DFT results

AsSbSTe2 (R3m) by PET-OMat-S+D3(BJ) (machine-learned potential) -> E_form -0.1 eV/atom
Sn7C (Cm) by r2SCAN meta-GGA -> E_form 0.4 eV/atom
TaReS3Te (P3m1) by PBE+D3(BJ) -> E_form -0.5 eV/atom
Pb3Hg3Se2Te4 (No. 156) by PET-MAD-S 1.6 (machine-learned potential) -> E_form -0.3 eV/atom
Ca2ZrTaO6 (P4/mmm) by r2SCAN+rVV10 (remark: doubtful: it includes the strain energy of another functional's geometry) -> E_form -3.3 eV/atom
SrZnVO4 (I4mm) by BLYP (remark: doubtful: it includes the strain energy of another functional's geometry) -> E_form -2.3 eV/atom
WMoO6 (P21/m) by rVV10 -> E_form -2.2 eV/atom
Sc2Ge2Se5 (No. 164) by DFT-LDA (remark: doubtful: it includes the strain energy of another functional's geometry) -> E_form -1.0 eV/atom
YTiO3 (No. 221) by DFT (PBE) (remark: doubtful: it includes the strain energy of another functional's geometry) -> E_form -3.0 eV/atom
bixbyite In2O3 (Ia-3) by r2SCAN meta-GGA (remark: doubtful: it includes the strain energy of another functional's geometry) -> E_form -1.9 eV/atom [experiment: formation enthalpy -925.8 kJ/mol (298 K, Kubaschewski thermochemical tables)]
PdCuIn (No. 156) by DFT (PBEsol) -> E_form -0.2 eV/atom
Ga2AlN3 (No. 156), ordered, space group P3m1, 33% unlike pairs by DFT (PBEsol) -> E_form -0.9 eV/atom